DFT results

Formula  Symmetry  System  Functional  Mean atomic volume [A^3/atom]  experiment
PbF2  Fm-3m  +1.5% biaxial strain in the (111) plane  LAK  18.0  unstrained PbF2 (Fm-3m): volume = 17.38 Å³/atom (diffraction)